Calculated properties

c-Si(001) surface, 12.2-Å-thick slab passivated with hydrogen by GGA-PBE → calculated bandgap 1.12 eV; vs lab value: bulk Si (diamond structure, Fd-3m): band gap = 1.11 eV
CdSe, film with its surfaces parallel to the (110) planes, ≈9 Å thick, Se → S substitution at the outermost Se sites by HSE06@PBE → calculated bandgap 2.19 eV
Zn2PCl (P3m1) by HSE06 → calculated bandgap 0.46 eV
VCr₂AlO₆ (#146) by r²SCAN (remark: not the ground state) → calculated bandgap 0.98 eV
InGaSeTe (R3m), sheet, 3 layers by PBE+D3(BJ) (remark: doubtful: the gap is so narrow that the bands may be crossed or inverted) → calculated bandgap 0.13 eV
K₂PdBr₄ (#123) by HSE06 → calculated bandgap 2.50 eV; vs lab value: optical gap = 1.82 eV (single crystal, 8 K, optical absorption)
MgHgS2 (R3m), (11-20) surface, 8.1 Å film by HSE06@PBE → calculated bandgap 2.71 eV
Al₃P₂As(010) surface (#44), slab thickness = 11.8 Å by PBE0@PBE → calculated bandgap 2.35 eV
TaW₂(001) surface (#69), slab thickness = 20.3 Å by r²SCAN → calculated bandgap 0.00 eV
Cs₂Pb₂Cl₃Br₃ (#47) by HSE06 → calculated bandgap 2.20 eV; vs lab value: CsPbBr1.5Cl1.5 (alloy, Pnma): band gap = 2.6 eV (diffuse reflectance)
SiGe (#40) by PBE0@PBE → calculated bandgap 1.64 eV; vs lab value: Si0.5Ge0.5 (alloy, amorphous): optical gap = 1.43 eV (film, hydrogenated a-Si,Ge:H, about 50 at.% Ge, magnetron sputtered, Tauc plot)
Be2Zn2Se3Te (Pmm2) by PBE0@PBE → calculated bandgap 3.10 eV
cubic ScF₃ by r2SCAN+D3(BJ)-ATM → calculated bandgap 6.85 eV
chalcopyrite BeSiN₂(110) surface (#122), slab thickness = 7.2 Å by HSE06 → calculated bandgap 3.61 eV
InGaS₂, 2D form by HSE06@PBE → calculated bandgap 2.98 eV
TaWN₂(100) surface (#44), slab thickness = 5.8 Å by vdW-DF → calculated bandgap 0.00 eV